DFT results

formula; space group; system; functional; remark; calculated Eg [eV]; measured
tetragonal Ga2PBi; I-42d, tetragonal; (110)-oriented surface, d_slab = 6.2 Å; MGGAC; -; 0.30; -
cubic ZnCoRhTi; F-43m, cubic; (110)-oriented surface, d_slab = 10.4 Å; HSE06 hybrid DFT; -; 0.00; -
monoclinic TaTiSe4; C2/m, monoclinic; -; r2SCAN meta-GGA; -; 0.00; -
hexagonal CaSrGe; P-62m, hexagonal; (10-10)-oriented surface, d_slab = 6.9 Å; r2SCAN+D3(BJ); -; 0.00; -
tetragonal Cu8Pt; I4/mmm, tetragonal; (001)-oriented surface, d_slab = 5.4 Å; HSE06 hybrid DFT; -; 0.00; -
tetragonal In2AsSb; I-42d, tetragonal; -; DFT-LDA; -; 0.00; InAs0.50Sb0.50 (alloy, zinc blende, F-43m): band gap 0.11 eV (film, 5 K, magneto-infrared transmission)
trigonal In3Ni2; P-3m1, trigonal; (11-20)-oriented surface, d_slab = 6.5 Å; HSE06 hybrid DFT; -; 0.00; -
orthorhombic Ni2PdPt2Fe5; Pmmm, orthorhombic; (110)-oriented surface, d_slab = 8.5 Å; GGA-PBEsol; -; 0.00; -
trigonal Al4P3As; P3m1, trigonal; (11-20)-oriented surface, d_slab = 9.7 Å; HSE06 hybrid DFT; -; 2.46; -
tetragonal Ga2InAs2Sb; I-4m2, tetragonal; -; HSE12; -; 0.67; -
trigonal Ga2Au2Co; P3m1, trigonal; -; HSE06 hybrid DFT; -; 0.00; -
YSc2Pd4In; R-3m; (10-10) surface, 5.4 Å film; MS-PBEl; -; 0.00; -
AuBa2P; -; slab cut parallel to the (110) plane, thickness t ≈ 8 Å (ordered-cell indices); TASK; -; 1.09; -
tetragonal Pd2PtTi; P4/mmm, tetragonal; -; HSE06 hybrid DFT; -; 0.00; -
AgCuIn2Se2Te2; C2; -; HSE06 hybrid DFT; -; 0.82; -
hexagonal iron (Fe); P6/mmm, hexagonal; -; PBEsol+SOC; doubtful; 0.00; Fe (phase not stated): band gap 0 eV (a metal, no gap)
rhombohedral potassium hydrosulfide (KHS); R3m, rhombohedral; (11-20)-oriented surface, d_slab = 7.4 Å; HSE06 hybrid DFT; -; 3.95; -
monoclinic Al4InAs3Sb2; C2, monoclinic; (100)-oriented surface, d_slab = 18.8 Å; HSEsol; -; 1.18; -
tetragonal Ti3CN2; P4/nmm, tetragonal; (100)-oriented surface, d_slab = 9.0 Å; MS1; -; 0.00; -
Sn2La3BiPb2O12; R3; -; HSE06 hybrid DFT; -; 3.23; -
monoclinic Sn6S2SeTe3; C2/m, monoclinic; (010)-oriented surface, d_slab = 6.4 Å; r2SCAN meta-GGA; -; 0.00; -
Al3AsSb2; I-4m2; (100) surface, 6.4 Å film; r2SCAN+rVV10; -; 0.20; -
trigonal Ca2RaAs2; P-3m1, trigonal; (11-20)-oriented surface, d_slab = 4.9 Å; HISS; -; 1.74; -
monoclinic HfLi2K2Se4; C2/m, monoclinic; (010)-oriented surface, d_slab = 4.0 Å; HSE06 hybrid DFT; -; 3.47; -
PdCu2; I4/mmm; (001) surface, 13.4 Å film; HSE06 hybrid DFT; -; 0.00; -
ZrPd2Cu; I4/mmm; -; HSE06 hybrid DFT; -; 0.00; -
tetragonal MgBaO2; P4/nmm, tetragonal; (100)-oriented surface, d_slab = 11.8 Å; GGA-PBEsol; -; 2.85; -
monoclinic VSr2N3; C2/c, monoclinic; -; GGA-PBEsol; -; 1.62; -
Co2YBGe; -; slab cut parallel to the (100) plane, thickness t ≈ 7 Å (ordered-cell indices); GGA-PBEsol; -; 0.00; -
orthorhombic AlCsSe2; Ama2, orthorhombic; (110)-oriented surface, d_slab = 11.0 Å; HSE06 hybrid DFT; -; 3.22; -
RhFe5; -; slab cut parallel to the (100) plane, thickness: approx. 13 Å; GGA-PBEsol; -; 0.00; -
CdCl2-type cobalt chloride; -; free-standing 2D crystal, 3-layer; HSE06 hybrid DFT; -; 4.10; CoCl2 (R-3m): band gap 3.9 eV (film, 1 layer, scanning tunnelling spectroscopy at low temperature)